Calculations on TiSnS2Se2 (P3m1) (-3% biaxial strain in the (0001) plane) with MACE-MPA-0+D3(BJ) (machine-learned potential) yield a volume of 21 A^3/atom. With spline MEAM (force field), we obtain for Ta (Im-3m) (at 2 GPa) a volume of 18 A^3/atom. Measurements on Ta (Im-3m) at ambient pressure find a volume of 18.01 Å³/atom (diffraction). With DFT (PBEsol), we obtain for the copper bismuth selenide CuBiSe2 (R-3m) a volume of 22 A^3/atom. Calculations on the potassium lanthanum hafnium oxide KLaHf2O6 (Amm2) with revPBE yield a volume of 14 A^3/atom. With MEAM (force field), we obtain for MnCoNi2 (Pmmm) (-0.8% biaxial strain in the (001) plane) (remark: not the ground state) a volume of 11 A^3/atom. Calculations on InBBi2 (R3m) with DFT (PBE) yield a volume of 28 A^3/atom. With DFT (r2SCAN), we obtain for rhombohedral Sb (R-3m) a volume of 31 A^3/atom. In the lab, it shows a volume of 29.96 Å³/atom (4 K, diffraction). Calculations on GaAl intermetallic (C2/m) (+2% biaxial strain in the (001) plane) with MACE-MPA-0 (machine-learned potential) yield a volume of 18 A^3/atom. With MACE-MPA-0 (machine-learned potential), we obtain for the titanium tantalum carbide TiTaC2 (Pmmn) (+1.6% uniaxial strain along [100]) a volume of 11 A^3/atom. With DFT-LDA, we obtain for Ga2AsBr (R3m) a volume of 26 A^3/atom. Calculations on InTe-II with DFT (PBE) yield a volume of 31 A^3/atom. Experimentally, it has a volume of 29.22 Å³/atom (diffraction). With DFT (PBE), we obtain for TiSO5 (Pnma) (-1.6% biaxial strain in the (100) plane) a volume of 14 A^3/atom. Experimentally, unstrained TiSO5 (Pnma) has a volume of 12.95 Å³/atom (298 K, diffraction). Calculations on the ruthenium niobium oxide RuNbO4 (Cmmm) with PET-OMat-S (machine-learned potential) yield a volume of 12 A^3/atom. With DFT (PBE), we obtain for CaCuZrO4 (I4mm) a volume of 12 A^3/atom. With PET-OMAD-S (machine-learned potential), we obtain for In4Ga2P3As3 (Cm) a volume of 25 A^3/atom. With PET-OMat-S (machine-learned potential), we obtain for SbBP2 (P3m1) a volume of 19 A^3/atom. Calculations on the tungsten molybdenum selenide WMoSe4 (P-6m2) with r2SCAN+rVV10 yield a volume of 21 A^3/atom. With Stillinger-Weber (force field), we obtain for Zn2SSe (P-4m2) (+0.75% biaxial strain in the (001) plane) a volume of 22 A^3/atom. With DFT (PBE), we obtain for Tm3Ni6Sn5 intermetallic (Immm) a volume of 18 A^3/atom. Calculations on SiGe11 (P3m1) (+0.75% uniaxial strain along [11-20]) with PET-OMat-S (machine-learned potential) yield a volume of 24 A^3/atom. Calculations on the magnesium zinc tungsten oxide MgZnW2O8 (P2) (-0.5% uniaxial strain along [001]) with PET-OMAD-S (machine-learned potential) yield a volume of 11 A^3/atom. Calculations on the niobium zirconium tantalum oxide NbZrTaO6 (P3m1) with DFT (PBE) yield a volume of 11 A^3/atom. With DFT (r2SCAN), we obtain for antifluorite Mg2Pb a volume of 26 A^3/atom. Experimentally, it has a volume of 26.62 Å³/atom (diffraction). Calculations on FeB-type TiSi (Pnma) (+2.4% biaxial strain in the (100) plane) with DFT (PBE) yield a volume of 15 A^3/atom.